DFT results

We ran HSE06 on Y2Si2O7 (space group P21/m) (+4.5% shear strain between [001] and [010]) and found that its computed VBM–CBM gap is 7.0 eV.
When PbSnO3 (space group Fd-3m) (at 2 GPa) is calculated with r2SCAN+SOC, the computed VBM–CBM gap is 0.0 eV. As measured, PbSnO3 (Fd-3m) at ambient pressure has a band gap of 2.8 eV (powder, UV-vis diffuse reflectance).
We ran GAM on LiIn2GaI4 (space group P2/m) and found that its computed VBM–CBM gap is 1.7 eV.
We ran PBEsol on Ca3Y (space group Cmmm, orthorhombic) (at 2 GPa) and found that its computed VBM–CBM gap is 0.0 eV.
We ran r2SCAN on Pb4CdS4Te (space group I4/m) (+0.5% uniaxial strain along [100]) and found that its computed VBM–CBM gap is 0.9 eV.
When Cs2SiH6 (space group Fm-3m, cubic) (-1% uniaxial strain along [001]) is calculated with PBEsol, the computed VBM–CBM gap is 2.3 eV.
When Hf3Au (space group P4/mmm, tetragonal) is calculated with OFR2, the computed VBM–CBM gap is 0.0 eV.
We ran HSE06 on CrV3C2N2 (space group P-6m2, hexagonal) and found that its computed VBM–CBM gap is 0.0 eV.
We ran HSE06 on KAgHgS2 (space group P1, triclinic) and found that its computed VBM–CBM gap is 1.5 eV.
When ordered GaTe0.25Se0.75 (space group Cm, monoclinic) (+0.8% uniaxial strain along [010]) is calculated with vdW-DF-C09, the computed VBM–CBM gap is 0.7 eV.
We ran MN12-SX on zirconium trisulphide (ZrS3) (space group Cmcm, orthorhombic) (+1.5% uniaxial strain along [001]) and found that its computed VBM–CBM gap is 2.1 eV. In the lab, unstrained ZrS3 (P21/m) shows a band gap of 1.91 eV.
We ran PBE0 on paraelectric barium aluminum oxide (-2.4% biaxial strain in the (0001) plane) and found that its computed VBM–CBM gap is 6.5 eV. In experiments on BaAl2O4 (P63), the optical gap is 6.5 eV (roughly, at 10 K, by ultraviolet excitation spectroscopy, on a powder).